Computed values

cubic BAs, at a pressure of 3 GPa
functional: HLE16
mean electronic relative permittivity: 9.040
long-wavelength refractive index (mean over directions): 3.007
birefringence (extraordinary less ordinary index): 0.000
observed: BAs (zincblende, F-43m) at ambient pressure: refractive index = 3.04 (at 908 nm)

SnC [#136], under uniaxial strain of +1% in the [001] direction
functional: DFT (PBEsol)
remark: doubtful
mean electronic relative permittivity: 9.633
long-wavelength refractive index (mean over directions): 3.104

LaSF [#187]
functional: r²SCAN+D3(BJ)
mean electronic relative permittivity: 5.237
long-wavelength refractive index (mean over directions): 2.288
birefringence (extraordinary less ordinary index): 0.062
observed: LaSF (tetragonal, PbFCl type, P4/nmm): refractive index = 2.06 (least principal value, immersion)

Sr4SiGeO8 [#22]
functional: r2SCAN meta-GGA
mean electronic relative permittivity: 2.977
long-wavelength refractive index (mean over directions): 1.725

MgZnGe2P4 [I-4]
functional: DFT (PBEsol)
remark: doubtful
mean electronic relative permittivity: 11.16
long-wavelength refractive index (mean over directions): 3.341

SrMgTi2N4 [#99]
functional: DFT (PBEsol)
remark: doubtful
mean electronic relative permittivity: 10.27
long-wavelength refractive index (mean over directions): 3.204

Rb2PdAsP [#11], (001)-plane biaxial strain: +2.4%
functional: DFT (PBEsol)
remark: doubtful
mean electronic relative permittivity: 7.397
long-wavelength refractive index (mean over directions): 2.720

scheelite-type ScVO4 [#88]
functional: r²SCAN+D3(BJ)
mean electronic relative permittivity: 5.550
long-wavelength refractive index (mean over directions): 2.356
birefringence (extraordinary less ordinary index): -0.162

GaAl3Sb4 [#25]
functional: DFT (PBEsol)
remark: doubtful
mean electronic relative permittivity: 13.20
long-wavelength refractive index (mean over directions): 3.634

Mg5CdTe6 [#157]
functional: DFT (PBEsol)
mean electronic relative permittivity: 5.972
long-wavelength refractive index (mean over directions): 2.444
birefringence (extraordinary less ordinary index): 0.023

Ga3AlP2As2 [#160], (11-20)-plane biaxial strain: +2%
functional: DFT (PBEsol)
remark: doubtful
mean electronic relative permittivity: 11.56
long-wavelength refractive index (mean over directions): 3.400

Ba2BO3Cl [#164]
functional: DFT (PBEsol)
mean electronic relative permittivity: 3.214
long-wavelength refractive index (mean over directions): 1.793
birefringence (extraordinary less ordinary index): -0.063

RbYSnBr6 [#149]
functional: DFT (PBEsol)
mean electronic relative permittivity: 3.459
long-wavelength refractive index (mean over directions): 1.860
birefringence (extraordinary less ordinary index): -0.212

K2CdThS4 [#10]
functional: DFT (PBEsol)
mean electronic relative permittivity: 5.256
long-wavelength refractive index (mean over directions): 2.293

CdSnGeZnO4 [#6], [010], [001] shear strain component = +4.5%
functional: DFT (PBEsol)
remark: doubtful
mean electronic relative permittivity: 10.64
long-wavelength refractive index (mean over directions): 3.261

Ac2PH2Br [#164]
functional: r2SCAN meta-GGA
mean electronic relative permittivity: 6.500
long-wavelength refractive index (mean over directions): 2.550

SbAsP6 [#146]
functional: DFT-LDA
remark: doubtful
mean electronic relative permittivity: 19.76
long-wavelength refractive index (mean over directions): 4.445

Cd2Zn4S2TeSe3 [#5]
functional: DFT (PBEsol)
remark: doubtful
mean electronic relative permittivity: 7.529
long-wavelength refractive index (mean over directions): 2.744

InAl3As4 [#38]
functional: DFT (PBEsol)
remark: doubtful
mean electronic relative permittivity: 10.55
long-wavelength refractive index (mean over directions): 3.248

CdZnGeSe4 [#82], under uniaxial strain of +2.4% in the [100] direction
functional: r2SCAN meta-GGA
remark: doubtful
mean electronic relative permittivity: 6.959
long-wavelength refractive index (mean over directions): 2.638

chalcopyrite MgSiAs2 [#122]
functional: EV93
mean electronic relative permittivity: 8.929
long-wavelength refractive index (mean over directions): 2.988

Na2LiLu3S6 [#12]
functional: DFT (PBEsol)
mean electronic relative permittivity: 5.710
long-wavelength refractive index (mean over directions): 2.389

ZnGeAs2 [#33]
functional: r2SCAN meta-GGA
remark: doubtful
mean electronic relative permittivity: 12.43
long-wavelength refractive index (mean over directions): 3.525
observed: ZnGeAs2 (I-42d): refractive index = 3.5 (experimental value quoted from a compilation)

AlP [P42/mnm]
functional: DFT (PBEsol)
mean electronic relative permittivity: 8.055
long-wavelength refractive index (mean over directions): 2.838
birefringence (extraordinary less ordinary index): -0.050
observed: AlP (F-43m): electronic permittivity = 7.54; AlP (zincblende, F-43m): refractive index = 3 (298 K)